Simulation summary

Within DFT-PBEsol, gallium telluride (Ga2Te5) (I4/m, no. 87) (+1.2% shear strain between [001] and [110]) is found to have a computed minimum direct energy gap of 0.755 eV. Measurements on Ga2Te5 (I4/m) find a smallest direct gap of 1.36 eV (film, optical absorption corrected for scattering). Within r2SCAN+D3(BJ), RuNO2F6 (Cmmm, no. 65) (at 6 GPa) is found to have a lowest zone-center optical phonon frequency (negative if imaginary) of -51.71 cm^-1. zinc cadmium telluride (Zn5CdTe6) (P31m, no. 157) was studied in DFT-PBEsol (remark: without LO-TO splitting), where its maximum zone-center phonon frequency (no LO-TO splitting) equals 187 cm^-1. Within EAM (force field), TaW3Mo4 intermetallic (Pmmm, no. 47) (+1.5% biaxial strain in the (100) plane, other dimensions held) is found to have a ΔE vs. the undeformed cell of 14.16 meV atom⁻¹ and a mean in-plane stress (negative in compression) of 9.218 GPa. In2Se2BrI (Cm) was studied in HSE06+D3, where its computed band gap equals 2.33 eV. Au3Cu intermetallic (Pmm2, no. 25) was studied in MS-PBEl, where its E_form equals -0.01 eV per atom. As measured, Au3Cu (phase not stated) has a formation enthalpy of -16.1 kJ/mol (298 K). Within hybrid DFT (HSE06), VRh (Cmmm) (+1.6% uniaxial strain along [001], other dimensions held) (remark: without LO-TO splitting) is found to have a maximum zone-center phonon frequency (no LO-TO splitting) of 362 cm^-1. RhPSe (P213, no. 198) (at 10 GPa) was studied in DFT-PBEsol, where its lowest zone-center optical phonon frequency (negative if imaginary) equals 146.7 cm^-1. CsPd2H (Fd-3m) was studied in DFT (r2SCAN), where its E_form equals -0.19 eV per atom. Within hybrid DFT (HSE06), AlB2-type MgB2 (P6/mmm) (-3% uniaxial strain along [11-20]) is found to have a density of states within about 0.2 eV of the Fermi energy of 0.181 states/eV per atom, a Fermi-surface average of vF of 9.609 10⁵ m/s and a uniaxial tensile stress (negative in compression) of -13.10 GPa. ZrTa2W3 intermetallic (P4/mmm, no. 123) was studied in MS1, where its computed band gap equals 0.00 eV. ordered Cs0.5Rb0.5AuF4 (Imm2, no. 44) was studied in WC, where its volume equals 17.7 Å3/atom. delafossite AgAlO2 (R-3m) (+1.6% biaxial strain in the (0001) plane) was studied in PET-MAD-S 1.6+D3(BJ) (machine-learned potential), where its ΔE vs. the undeformed cell equals 6.426 meV atom⁻¹ and its mean in-plane stress (negative in compression) equals 5.690 GPa. Within DFT-PBEsol, SrMgAu2Ge2 (P-3m1) is found to have an E_form of -0.55 eV per atom. Sr4Zn (I4/mmm) was studied in PET-OMAD-S (machine-learned potential), where its Hill shear modulus equals 10.73 GPa, its polycrystalline Young's modulus (Hill) equals 26.03 GPa, its elastic constant C11 equals 36.47 GPa, its elastic constant C12 equals 2.37 GPa, its elastic constant C13 equals 8.51 GPa and its elastic constant C33 equals 24.54 GPa. Within hybrid DFT (HSE06), HfZr2Pt3Ga3 intermetallic (Amm2, no. 38) is found to have a density of states within about 0.2 eV of the Fermi energy of 0.171 states/eV per atom.